Simulation summary

| formula | space group | method | result | experiment |
|---|---|---|---|---|
| LiSbO3 (lithium antimonate) | R-3, No. 148 | r2SCAN | cell volume per atom 11.3 A^3/atom | LiSbO3 (Pnna): volume 10.78 Å³/atom (diffraction) |
| YLa3O6 | R-3, No. 148 | r2SCAN | elastic shear modulus 46 GPa; Young's modulus of elasticity 122 GPa | - |
| V4MgCu3O14 | P1, No. 1 | r2SCAN+U | elastic shear modulus 31 GPa; Young's modulus of elasticity 82 GPa | - |
| Mn2Ca2C3 | C2/m, No. 12 | r2SCAN | elastic shear modulus 51 GPa; Young's modulus of elasticity 130 GPa | - |